A neutral Ge-on-Si antisite (6-fold site) in ordered Ge<sub>1.5</sub>Si<sub>1.5</sub>N<sub>4</sub> in R-3m (vs. pure elements, 28 atoms/cell) was studied in PBE+D3(BJ) (remark: doubtful: it includes the strain energy of another functional's geometry), where its defect formation energy equals 2.57 eV.
Within DFT (r2SCAN), NbVCO in R3m is found to have an electronic DOS in a window of about ±0.2 eV centered on the Fermi energy of 0.431 states/eV per atom and an average Fermi velocity of 4.650 10⁵ m/s.
Within PET-MAD-S 1.6 (machine-learned potential), Ga<sub>2</sub>S<sub>2</sub>Se(100) in Imm2 (7.5 Å thick film) is found to have an E<sub>surf</sub> of 0.39 J m-2.
Within SevenNet-0 (machine-learned potential), Sc2AlGaO6 in R3 is found to have a C<sub>44</sub> of 77.03 GPa, an ω<sub>max</sub>(Γ) of the simulation cell of 656.0 cm⁻¹, a ΔH<sub>mix</sub> relative to Al<sub>3</sub>GaO<sub>6</sub> (R3) and Sc<sub>3</sub>GaO<sub>6</sub> (R3) of 16.94 meV per atom, a polycrystalline Poisson's ratio ν (Hill average) of 0.305, a longitudinal wave velocity of the polycrystalline aggregate of 7.989 km s⁻¹ and a transverse sound velocity v<sub>t</sub> of the polycrystalline aggregate of 4.232 km s⁻¹.
As measured, ThPd (Pnma) has a volume of 24.25 Å³/atom (diffraction). Within DFT (r2SCAN), ThPd intermetallic in Pnma is found to have an average volume per atom of 24.4 A^3/atom.
A freestanding sheet of Ta<sub>2</sub>PdS<sub>6</sub> (tantalum palladium sulfide) in C2/m (2L) was studied in DFT-PBEsol (remark: doubtful: the k-mesh, or the interpolation on it, may be too coarse), where its electronic DOS in a window of about ±0.2 eV centered on the Fermi energy equals 0.153 states/eV per atom.
AgAlSSe(010) in Cc (12.2 Å thick film) was studied in DFT-PBE, where its E<sub>vac</sub> − E<sub>VBM</sub> equals 5.82 eV.
Measurements on PbSe (Fm-3m) find a smallest direct gap of 0.29 eV (rocksalt, 300 K). rock salt lead selenide was studied in hybrid DFT (HSE06), where its calculated direct band gap equals 0.844 eV.
Measurements on Mg0.5Zn0.5O (alloy, P63mc) find a band gap of 4.5 eV (film). Within DFT-PBE, a neutral Mg monovacancy (site 2 of 2) in ordered Mg<sub>0.5</sub>Zn<sub>0.5</sub>O in R3m (32-atom simulation cell) is found to have a calculated widest gap in the density of states around E<sub>F</sub> of 1.476 eV and a calculated electronic gap between occupied and empty levels of 0.000 eV.
The (010) surface plane of Hf<sub>2</sub>TiMoC<sub>4</sub> (hafnium titanium molybdenum carbide) in C2/m (7.9 Å thick film) was studied in DFT-PBE (remark: doubtful: it includes the strain energy of another functional's geometry), where its E<sub>surf</sub> equals 3.15 J m-2.
ordered Si<sub>0.5</sub>Ge<sub>0.5</sub>(010) in Amm2 (hydrogen-terminated film, 9.9 Å thick) was studied in DFT (r2SCAN), where its electron affinity (EA) equals 3.39 eV.
When undoped AlN (adamantine, P63mc) is measured, the band gap is 6.2 eV (300 K). Within hybrid DFT (HSE06), substitutional Cd on the Al site in 2H-aluminum nitride (sublattice concentration 1/18) is found to have a calculated widest gap in the density of states around E<sub>F</sub> of 4.263 eV, a calculated electronic gap between occupied and empty levels of 0.000 eV, a total magnetization of the cell of 1 μ_B and a highest spin moment of any atom of 0.177 μ_B.
B2 TiOs was studied in TPSS, where its electronic DOS in a window of about ±0.4 eV centered on the Fermi energy equals 0.204 states/eV per atom.
Within DFT-PBE, substitutional Al on the Ge site (next to 5 Si, 2 Ta and 3 W) in TaWGe<sub>2</sub>Si<sub>2</sub> in Amm2 (sublattice concentration 1/12) (remark: doubtful: it includes the strain energy of another functional's geometry) is found to have a substitution energy of -0.37 eV.
As measured, SiC (phase not stated) has a mean surface energy of 2.8 J/m² (ceramic). Within non-SCC DFTB (tight binding), the (10-10) surface plane of SiC (silicon carbide) in P6<sub>3</sub>/mmc (7.4 Å thick film) is found to have an E<sub>surf</sub> of 1.45 J m-2.
Cu substituting for Ni (next to 4 Co, 4 Ni and 4 Pt) in Ni4Co3Pt in P4/mmm (25% Cu) was studied in DFT-PBEsol, where its a-axis length equals 2.530 Å, its cell parameter along the c axis equals 14.05 Å, its average distance from the dopant site to its 12 nearest neighbors equals 2.571 Å and its volumetric strain based on volume per atom equals 1.120 %.
Within DFT (r2SCAN), substitutional C on the B site in V<sub>5</sub>B<sub>2</sub>Si in Fmmm (sublattice concentration 1/8) is found to have an electronic DOS in a window of about ±0.4 eV centered on the Fermi energy of 0.390 states/eV per atom.
Substitutional Se on the N site in HfZrCN in P3m1 (sublattice concentration 1/9) was studied in DFT (LDA), where its electronic DOS in a window of about ±0.4 eV centered on the Fermi energy equals 0.320 states/eV per atom.
Within GFN1-xTB (tight binding), In3AlP3As in Cm is found to have an average volume per atom of 25.1 A^3/atom.
Within DFT-PBE, HfSnO4 in Cmmm is found to have an average volume per atom of 12.9 A^3/atom.
TiHfCN in R3m was studied in optB88-vdW, where its electronic DOS in a window of about ±0.4 eV centered on the Fermi energy equals 0.308 states/eV per atom.
Sn<sub>3</sub>Si<sub>4</sub>Ge<sub>7</sub> in Cm was studied in GFN1-xTB (tight binding), where its bulk modulus B equals 71 GPa.
The (100) surface plane of Mg<sub>2</sub>SnO<sub>4</sub> (magnesium orthostannate) in Pbam (7.8 Å thick film) was studied in PBE+D3, where its E<sub>vac</sub> − E<sub>VBM</sub> equals 6.53 eV.
In experiments on In0.5Ga0.5N (alloy, wurtzite, P63mc), the band gap is 1.75 eV (film, 295 K, optical absorption). Within DFT-PBE, ordered In<sub>0.5</sub>Ga<sub>0.5</sub>N(11-20) in P3m1 (6.8 Å thick film) is found to have a calculated band gap of 0.88 eV.